In experiments on SrCd2P2 (P-3m1), the band gap is 1.29 eV (a direct gap, at 298 K, by photoluminescence, on a powder). When SrCd2P2 (P-3m1) (on the lattice of CaCd2P2) is calculated with PBEsol, the calculated band gap is 0.96 eV.

When KCoSe2 (R3m) is calculated with HISS+SOC, the calculated band gap is 1.59 eV.

We ran GW (G0W0 from r²SCAN) on As1 Sb1 Sr3 (#59) (on the lattice of Sr3AsBi) and found that its calculated band gap is 1.67 eV.

We ran AM05 on Ta2W3V4 (P-3m1) and found that its calculated band gap is 0.00 eV.

We ran HSE06+D3(BJ) on Hf2 S6 Ti1 (#148) and found that its calculated band gap is 1.08 eV.

When RuSF (P3m1) is calculated with HSE06 (remark: doubtful), the calculated band gap is 0.27 eV.

When Hf1 Nb1 Te6 Zr1 (#156) (-0.8% biaxial strain in the (0001) plane) is calculated with HSE03, the calculated band gap is 0.00 eV.

When As1 N6 P1 Zn4 (#8) (+2% biaxial strain in the (010) plane) is calculated with HSE06, the calculated band gap is 3.20 eV.